Calculated properties

G₀W₀@PBE predicts that BaCu₂GeS₄ in P3₁21 (based on the r2SCAN crystal structure) has a theoretical band gap of 2.29 eV. Experimentally, it has a band gap of 2.47 eV (powder).
r2SCAN predicts that La₂Sc₂Ge₂N in I4/mmm has a theoretical band gap of 0.00 eV.
GW (G₀W₀@r2SCAN) predicts that enargite-type copper selenophosphate has a theoretical band gap of 0.91 eV. Experimentally, it has an optical gap of 1.4 eV (at room temperature, by diffuse reflectance, on a powder).
revTPSS gives NaSb in P2₁/c a theoretical band gap of 0.53 eV. When it is measured, the band gap is 0.8 eV (monoclinic, approximate).
HSE06 gives Na4PaO5 in I4/m a theoretical band gap of 0.45 eV.
GW (G₀W₀@r2SCAN) predicts that skutterudite iridium triantimonide has a theoretical band gap of 0.51 eV.
G₀W₀@r2SCAN predicts that LiCu3TiS4 in P-43m (on the r2SCAN structure) has a theoretical band gap of 2.68 eV. When LiCu3TiS4 (P-43m) is measured, the band gap is 2.23 eV (powder, diffuse reflectance).
HSE06 predicts that Hg₃FeO₂F₆ in R-3m has a theoretical band gap of 0.90 eV.
GW (G₀W₀@r2SCAN) gives La₂SiO₄(CO₃) in P-1 a theoretical band gap of 7.36 eV.
GW (G₀W₀@r2SCAN) gives 3R beta-CuSCN in R3m a theoretical band gap of 3.90 eV. Experimentally, CuSCN (R3m) has a band gap of 3.6 eV (beta, hexagonal (rhombohedral), powder, UV-visible absorption).
HSE06 predicts that Sr4AsS2 in Cmcm has a theoretical band gap of 0.64 eV.
r2SCAN predicts that Li4Pu3TiS8 in C2/m has a theoretical band gap of 0.16 eV.
HSE06 gives NaSrFe2Cl8 in C2/m a theoretical band gap of 0.37 eV.
HSE06 predicts that Pa₂CmO₆ in P-3m1 has a theoretical band gap of 0.17 eV.
HSE06 gives CeOCl in P4/nmm a theoretical band gap of 3.23 eV. Experimentally, it has a band gap of 3.05 eV (optical).
GW (G₀W₀@r2SCAN) gives triclinic silver dimolybdate a theoretical band gap of 3.43 eV. Measurements on Ag2Mo2O7 (P-1) find a band gap of 2.63 eV (diffuse reflectance).
HSE06 gives Ni3VTe4 in P-43m a theoretical band gap of 0.53 eV.
HSE06 gives BaGaCr₂O₈ in P-3 a theoretical band gap of 0.60 eV.
HSE06 gives Rb2LiPdBr6 in R-3m a theoretical band gap of 0.20 eV.
HSE06 predicts that Cs6PaO6 in R-3 has a theoretical band gap of 0.47 eV.
evGW0 predicts that BaV₂O₅(SeO₃) in Pnma (based on the r2SCAN crystal structure) has a theoretical band gap of 3.93 eV. Measurements on it find a band gap of 2.13 eV (powder, UV-vis diffuse reflectance).
HSE06 predicts that Cs3LiCu2Br8 in P-3m1 has a theoretical band gap of 1.03 eV.
GW (G₀W₀@r2SCAN) gives AgInS2 in Pna21 a theoretical band gap of 1.87 eV. When it is measured, the band gap is 2.01 eV (10 K, photoluminescence).
G₀W₀@HSE06 predicts that chalcopyrite AgGaSe2 in I-42d (on the r2SCAN structure) has a theoretical band gap of 1.89 eV. In experiments on AgGaSe2 (I-42d), the band gap is 1.83 eV.
HSE06 predicts that a disordered solid solution of CuGa₀.₂₅Fe₀.₇₅S₂ in I-42d has a theoretical band gap of 1.64 eV.
HSE06 predicts that InVSe3 in P21/m has a theoretical band gap of 1.06 eV.
G₀W₀@r2SCAN predicts that Ruddlesden-Popper Sr2TiO4 in I4/mmm (on the r2SCAN structure) has a theoretical band gap of 3.79 eV. Experiment gives it a band gap of 3.25 eV (powder, photoelectrochemical photocurrent spectrum).
HSE06 predicts that a disordered solid solution of Zr₀.₆₂₅Ru₀.₃₇₅O₂ in Pbcn has a theoretical band gap of 1.57 eV.
GW (G₀W₀@r2SCAN) predicts that RhPSe in P2₁3 has a theoretical band gap of 1.63 eV.
HSE06 predicts that Rb₂AmO₃ in C2/m has a theoretical band gap of 2.17 eV.
HSE06 predicts that K₂Hg₂F₇ in Cmmm has a theoretical band gap of 0.24 eV.
HSE06 gives SrLaNb₂O₈ in I-4 a theoretical band gap of 0.10 eV.